DFT results

formula, symmetry, system, experiment, functional, remark, result
CdAlSbSe, R3m, -3% biaxial strain parallel to (0001), -, MACE-MPA-0+D3(BJ) (machine-learned potential), without LO-TO splitting, highest zone-center phonon 343 cm⁻¹
LaSrMg4, F-43m, -, -, r2SCAN, -, phonon-limited resistivity at 300 K 39 μΩ cm
Ta2CSe2, R-3m, -, -, RPA@r2SCAN, -, formation energy -0.9 eV per atom
MgZrIrGa, F-43m, -, -, r2SCAN, -, lowest optical phonon at the zone centre (negative if imaginary) 136.0 cm⁻¹; mean lattice thermal conductivity at 300 K 6.422 W/(m K); mean lattice thermal conductivity at 300 K with a single isotope of each element 6.509 W/(m K)
EuAg2GaGe, I4mm, -, -, LDA+U, -, magnetic moment 1.4 μB per atom
Sc2InYN4, P2/m, -, -, r2SCAN, without LO-TO splitting, highest zone-center phonon 626 cm⁻¹
CaZn2SeO6, R3, -, -, GAM, -, calculated band gap 2.1 eV
TaFeRh2, P4/mmm, on the lattice of TaRuRh2, -, PBEsol+DMFT, -, largest lasting moment of a d shell in the paramagnet 1.465 μB; largest instantaneous moment of a d shell 2.201 μB; mass enhancement of the quasiparticles 2.741
zirconium monotelluride, P-6m2, -, "a = 3.763, c = 3.862 Å (diffraction)", r2SCAN, -, lattice constant a 3.806 Å; lattice constant c 3.868 Å; density 7.487 g/cm³; mean distance to the nearest neighbour 2.927 Å
V2MoTe6, C2/m, -, -, HSE06, -, calculated band gap 0.0 eV
TaWRu4, Cmmm, -, -, PBEsol, -, volume 15 Å³ per atom
MgCd4Te2S3, Cm, -, -, PET-OMat-S (machine-learned potential), -, shear modulus (Hill average) 15.86 GPa; Young's modulus (Hill average) 42.46 GPa; highest zone-centre vibration of the computed cell 326.0 cm⁻¹; energy of mixing from MgCd4Te5 and MgCd4S5 in the Imm2 structure 32.61 meV/atom; Poisson's ratio (Hill average) 0.339; longitudinal speed of sound in a polycrystal 3.731 km/s